{"compound": "HgZnSe2", "space_group": "R3m", "method": "r2SCAN", "D_calc [g/cm³]": 6.769, "mean nearest-neighbour (NN) spacing [Å]": 2.525, "lattice parameter a [Å]": 4.169, "c lattice constant [Å]": 41.45, "⟨d⟩ from the Se site to its 4 NNs [Å]": 2.570}
{"compound": "CrB-type calcium monosilicide", "space_group": "Cmcm", "system": "-2% uniaxial deformation along [100]", "method": "SevenNet-0 (machine-learned potential)", "remark": "without LO-TO splitting", "maximum zone-center phonon frequency (no LO-TO splitting) [cm-1]": 291, "experiment": "CaSi (Cmcm): highest zone-centre phonon 355.9 cm⁻¹ (film, micro-Raman at room temperature)"}
{"compound": "ZnAs", "space_group": "Pbca", "system": "at 8 GPa", "method": "PET-OMat-S (machine-learned potential)", "average volume per atom [Å³/atom]": 18.2, "experiment": "ZnAs (Pbca) at ambient pressure: volume 19.49 Å³/atom (300 K, diffraction)"}
{"compound": "Al2InP2Sb", "space_group": "I-4m2", "method": "SCAN", "effective mass of electrons [m₀]": 0.37}
{"compound": "Ga3AlN2P2", "space_group": "Amm2", "method": "HISS", "directional harmonic mean hole mass ⟨1/m_h*⟩⁻¹ [m₀]": 0.328}
{"compound": "Ag3Si", "space_group": "Cmmm", "method": "BEEF-vdW", "mean density of states in a window of roughly ±0.2 eV centred on E_F [states/eV per atom]": 0.338, "polycrystalline shear modulus in the Voigt-Reuss-Hill approximation [GPa]": 18.65, "Hill-averaged Young's modulus [GPa]": 51.88, "polycrystalline Poisson's ratio ν (Hill average)": 0.391, "longitudinal wave velocity of the polycrystalline aggregate [km s⁻¹]": 3.564, "transverse sound velocity v_t of the polycrystalline aggregate [km s⁻¹]": 1.506}
{"compound": "Ba2TlNbO6", "space_group": "Fm-3m", "method": "PBEsol", "static ε_r": 64.6}
{"compound": "In4Bi", "space_group": "P-3m1", "system": "-0.8% uniaxial strain along [1-100]", "method": "LDA", "calculated E_g [eV]": 0.00}